According to PBEsol, a Cd substitutional on In (12-fold site) in DyCoIn5 [P4/mmm] (1 of 20 replaced) has a unit-cell parameter a of 4.508 Å, a c lattice constant of 7.356 Å, a mean dopant-site bond length (CN = 12) of 3.171 Å and a relative change in mean atomic volume of -0.314 %. According to r²SCAN, WNi8 [I4/mmm] has a unit-cell parameter a of 7.468 Å, a c lattice constant of 3.536 Å, a density of 11.00 g/cc, an average nearest-neighbor distance of 2.480 Å and a shortest nearest-neighbor distance of 2.473 Å. At the r²SCAN level, LaZnSi [Cmcm] shows a volume of 22.5 Å^3/atom. According to rVV10, Br substituting for Se (site 1 of 9) in Hf5Se9Te [P3m1] (1 in 27) has a ΔE_sub of -0.27 eV. According to HISS, the (10-10) face of CaZnO2 [P3121] (thickness t = 6.3 Å) has a theoretical bandgap of 4.38 eV. At the r²SCAN level, a neutral O interstitial in ScInAl6N8 [P3m1] (48-atom host supercell) shows a theoretical largest gap near EF of 1.935 eV and a theoretical gap between the highest occupied and lowest unoccupied levels of 1.935 eV. According to optB88-vdW, a Hg substitutional on Au in Ca4AuBi3 [P4/mmm] (1 of 4 replaced) has an electronic density of states near the Fermi level (within about 0.4 eV) of 0.368 states/eV per atom. At the PBEsol+SOC level, the (11-20) face of CoRhF6 [R-3] (thickness t = 5.0 Å) shows a total magnetic moment per atom of 0.50 μB/atom. According to MS-B86bl, the (10-10) surface of Al2C [P63/mmc] (13.5 Å film) (remark: doubtful: it includes the strain energy of another functional's geometry) has a γ_surf of 1.17 J/m^2. At the r²SCAN level, a neutral Mn vacancy (site 2 of 2) in SrMnBi2 [C2] (32-atom host supercell, chemical potentials taken from the elemental phases) (remark: doubtful: it includes the strain energy of another functional's geometry) shows an E_f of 0.81 eV. According to RS-DDH, Cs3KTe2Cl8I4 [P-4m2] has a median ħω of optical transitions of 7.291 eV. At the r²SCAN level, a Ge substitutional on Ga (5-fold site) in Ca2Zn4Ga3Al [C222] (1 of 9 replaced) shows a unit-cell parameter a of 5.839 Å, a lattice constant b of 5.857 Å, a c lattice constant of 10.96 Å, a mean dopant-site bond length (CN = 5) of 2.538 Å and a relative change in mean atomic volume of -0.112 %. According to HSE12, the (100) surface of Sc2Se [Pnma] (3.6 Å film) (remark: doubtful: it includes the strain energy of another functional's geometry) has a γ_surf of 0.90 J/m^2. According to HSE06+D3, AlGaTe5 [P1] has a volume of 32.9 Å^3/atom. At the r2SCAN+SOC level, a Pd substitutional on Rh in MgScRhZn [F-43m] (1 of 8 replaced) shows a ΔE_sub of -0.22 eV. According to rev-vdW-DF2, a two-dimensional (2D) nanosheet of Ga2SeS [R3m] (4 ML) has an electron effective mass m* of 0.17 m_e. According to LDA, a neutral Ag interstitial in SrAg2Zn [R3m] (32-atom cell) has an electronic density of states near the Fermi level (within about 0.4 eV) of 0.420 states/eV per atom. According to r²SCAN, the (110) surface of LiAlTe2 [I-42d] (11.2 Å film) has a γ_surf of 0.39 J/m^2. According to HSE06, CsBC2F8 [P21/m] has a unit-cell parameter a of 6.080 Å, a lattice constant b of 7.611 Å, a c lattice constant of 8.296 Å, a density of 2.817 g/cc, an average nearest-neighbor distance of 1.516 Å and a lattice angle β of the conventional cell of 100.9 degrees. In the lab, CsBC2F8 (P21/m) shows a = 5.958, b = 7.628, c = 8.3 Å (X-ray diffraction, on the paper's own axes). At the rev-vdW-DF2 level, the (100) face of Pt2GeSi2 [P21/m] (thickness t = 11.9 Å) shows an electron work function of 4.82 eV. According to r2SCAN+rVV10, Ge2SnCl4F4 [C2/m] has a heat of formation of -1.72 eV per atom. At the PET-MAD-S 1.6 (machine-learned potential) level, the (010) face of In5N2As2Sb [Cm] (thickness t = 8.0 Å) shows a γ_surf of 0.50 J/m^2. At the AM05 level, a neutral Ge vacancy (site 6 of 7) in Ge11Si [R3] (48-atom host supercell) shows a theoretical gap between the highest occupied and lowest unoccupied levels of 0.000 eV. At the AM05 level, NbMoW12Al2 [C2/m] shows an electronic density of states near the Fermi level (within about 0.4 eV) of 0.601 states/eV per atom.